{"compound": "ordered In₀.₅Al₀.₅P", "space_group": "#156", "measured": "In0.5Al0.5P (alloy, F-43m): smallest direct gap = 2.69 eV (film, 5 K)", "method": "PBEsol", "computed direct gap Eg,dir [eV]": 1.555}
{"compound": "AlB3N4", "space_group": "Imm2", "system": "at 6 GPa", "method": "GLLB-SC", "computed direct gap Eg,dir [eV]": 5.530}
{"compound": "rock-salt CsBr", "space_group": "Fm-3m", "measured": "CsBr (Pm-3m): band gap = 7.3 eV", "method": "PBE0", "computed direct gap Eg,dir [eV]": 6.220}
{"compound": "ordered GeS₀.₁₂₅Se₀.₈₇₅", "space_group": "#8", "method": "TASK", "computed direct gap Eg,dir [eV]": 1.514}